Formula & Space group & System & experiment & Functional & Atomic volume [Å^3/atom] \\
\hline
vacancy-ordered double perovskite Cs$_{2}$PbCl$_{6}$ & Fm-3m, #225 & - & volume 31.39 Å³/atom (diffraction) & DFT (PBEsol) & 31.4 \\
NaTl-type LiCd & - & - & - & DFT (PBEsol) & 18.1 \\
tetragonal TiCuAl & I4mm, #107 & - & - & PET-OMat-S (machine-learned potential) & 14.6 \\
AlB2N3 & I-4m2 & +1% biaxial strain in the (100) plane & - & DFT-LDA & 7.3 \\